hexagonal GeTe (space group P6_3mc) | r²SCAN+rVV10 | enthalpy of formation 0.15 eV atom⁻¹; vs observed: GeTe (R3m): formation enthalpy = -7.8 kcal/mol (298 K)
rhombohedral MgHfO3 (magnesium hafnium oxide) (space group R32) | PBEsol | bulk modulus 166 GPa
rhombohedral AgNaF2 (silver sodium fluoride) (space group R-3m) | HSE06@PBE | calculated energy band gap 3.28 eV
tetragonal TlAlBi2 intermetallic (space group P4/mmm) | WC (remark: doubtful: the k-mesh, or the interpolation on it, may be too coarse) | density of states within about 0.2 eV of the Fermi energy 0.440 states/eV per atom | average Fermi velocity 6.594 10⁵ m/s
ReMn5Pt2 (space group Amm2) | PBE (remark: doubtful) | density of states within about 0.2 eV of the Fermi energy 0.534 states/eV per atom
zinc-blende InP (space group F-43m), -1% uniaxial strain along [110] | r²SCAN+D3(BJ) | volume per atom 25.2 Å3/atom; vs observed: unstrained InP (F-43m): volume = 25.41 Å³/atom (diffraction)
rhombohedral PbCdSSe (space group R3m) | r²SCAN (remark: doubtful: it includes the strain energy of another functional's geometry) | enthalpy of formation -0.67 eV atom⁻¹
rhombohedral Ti4CN3 (space group R-3m) | PBE | density of states within about 0.2 eV of the Fermi energy 0.356 states/eV per atom
hexagonal NbP (niobium phosphide) (space group P-6m2), using the MoP cell parameters | AM05 | density of states within about 0.2 eV of the Fermi energy 0.283 states/eV per atom | average Fermi velocity 3.752 10⁵ m/s
monoclinic HfWO4 (hafnium tungsten oxide) (space group P2_1) | r²SCAN | enthalpy of formation -2.79 eV atom⁻¹
half-Heusler TaFeSb (space group F-43m) | PBEsol | enthalpy of formation -0.26 eV atom⁻¹
HfSnS4 (space group P-4m2), at 3 GPa | PBE | volume per atom 21.2 Å3/atom
MnFeCo2 (space group P2/m), +3% uniaxial strain along [100] | PBE | net spin moment 2.19 μB/atom
trigonal Ta2VSi3C6 (space group P3m1) | r²SCAN+D3(BJ)+SOC | density of states within about 0.4 eV of the Fermi energy 0.354 states/eV per atom
monoclinic Ag5CuSn2 intermetallic (space group Pm), +2.4% biaxial (001) strain at constant perpendicular cell length | PBEsol | density of states within about 0.2 eV of the Fermi energy 0.289 states/eV per atom | strain energy per atom 13.12 meV/atom | average in-plane stress (tensile positive) 4.609 GPa
tetragonal ZnIn2O4 (zinc indium oxide) (space group I4/mmm) | AM05 | density of states within about 0.2 eV of the Fermi energy 0.089 states/eV per atom